According to PET-OMat-S (machine-learned potential), Rh3ZnGa2 (space group P4/mmm) has a formation energy of -0.63 eV per atom.
According to N12, β1-divanadium hydride has a formation energy of -0.13 eV per atom.
At the PET-OMat-S (machine-learned potential) level, CaAgBi (space group No. 216) shows a formation energy of -0.53 eV per atom.
According to HSE06 hybrid DFT, molybdenum(IV) telluride (space group No. 187) (remark: doubtful: it includes the strain energy of another functional's geometry) has a formation energy of -0.32 eV per atom. In the lab, MoTe2 (P21/m) shows a formation enthalpy of -84 kJ/mol (powder, 298.15 K, quoted from O'Hare and Hope).
According to HSE06 hybrid DFT, Mg2Hg5Te7 (space group No. 160) (remark: doubtful: it includes the strain energy of another functional's geometry) has a formation energy of -0.50 eV per atom.
At the optB88-vdW level, MgYNi2P2 (space group No. 164) (remark: doubtful: it includes the strain energy of another functional's geometry) shows a formation energy of -0.93 eV per atom.
According to AM05, TaWV2C4 (space group No. 156) (remark: doubtful: it includes the strain energy of another functional's geometry) has a formation energy of -0.15 eV per atom.
According to HSE06 hybrid DFT, CaMgS2 (space group No. 123) has a formation energy of -1.85 eV per atom.
According to r2SCAN meta-GGA, K2CdGeCl6 (space group R3) has a formation energy of -1.57 eV per atom.
At the PET-OMAD-S (machine-learned potential) level, Sr3Ga2SnGe (space group No. 44) shows a formation energy of -0.61 eV per atom.
According to PET-OMat-S+D3(BJ) (machine-learned potential), Ga2Al5N7 (space group R3m) has a formation energy of -1.27 eV per atom.
According to HSE06 hybrid DFT, NbWRhCu (space group Pmm2) (remark: doubtful: it includes the strain energy of another functional's geometry) has a formation energy of -0.03 eV per atom.
According to HSE06 hybrid DFT, MgHg2Zn3Te6 (space group No. 156) has a formation energy of -0.55 eV per atom.
According to PET-OMat-S (machine-learned potential), Ta3NbAsP3 (space group Cm) has a formation energy of -0.84 eV per atom.
According to DFT (PBEsol), lithium silicofluoride (space group No. 162) has a formation energy of -3.14 eV per atom. In the lab, Li2SiF6 (P321) shows a formation enthalpy of -2880 kJ/mol, or -3.317 eV/atom (298.15 K).
At the PET-OMat-S+D3(BJ) (machine-learned potential) level, Cd3Zn2S4Te (space group No. 160) shows a formation energy of -0.64 eV per atom.
According to PET-OMat-S (machine-learned potential), CaIn2S4 (space group Cccm) has a formation energy of -0.99 eV per atom.
According to BEEF-vdW, TiNbSn2As2 (space group No. 99) has a formation energy of -0.12 eV per atom.
At the DFT (PBEsol) level, Be2Ge2P3As (space group No. 5) shows a formation energy of -0.25 eV per atom.
According to PET-MAD-S 1.6 (machine-learned potential), InLaYAl (space group No. 216) has a formation energy of -0.52 eV per atom.
At the HSE06 hybrid DFT level, YCoC2 (space group Amm2) (remark: doubtful: it includes the strain energy of another functional's geometry) shows a formation energy of -0.29 eV per atom.
At the RPA@PBEsol level, Mn2WSi (space group No. 40) (remark: doubtful: it includes the strain energy of another functional's geometry) shows a formation energy of -0.10 eV per atom.
At the r²SCAN+SOC level, Ba2CuAl (space group No. 160) shows a formation energy of -0.12 eV per atom.
At the rev-vdW-DF2 level, ZrTi2Ru (space group No. 123) shows a formation energy of -0.37 eV per atom.
At the DFT (PBEsol) level, AgBi2PO6 (space group No. 10) shows a formation energy of -0.64 eV per atom.
According to r2SCAN meta-GGA, Mg3GaN (space group No. 221) has a formation energy of -0.45 eV per atom.
According to r²SCAN+rVV10, CsK3Pb4O6 (space group No. 146) has a formation energy of -1.43 eV per atom.
According to DFT (PBEsol), CsInTe (space group No. 156) has a formation energy of -0.57 eV per atom.
At the PET-OMat-S+D3(BJ) (machine-learned potential) level, ordered HgSe0.5Te0.5 (space group No. 122) shows a formation energy of -0.12 eV per atom.
At the r²SCAN+D3(BJ) level, InScGaY2N5 (space group No. 8) shows a formation energy of -1.16 eV per atom.
According to HSE06 hybrid DFT, Ca3Ag2Cu (space group No. 65) has a formation energy of -0.18 eV per atom.
At the optB86b-vdW level, ZrRh2Cu (space group No. 225) shows a formation energy of -0.54 eV per atom.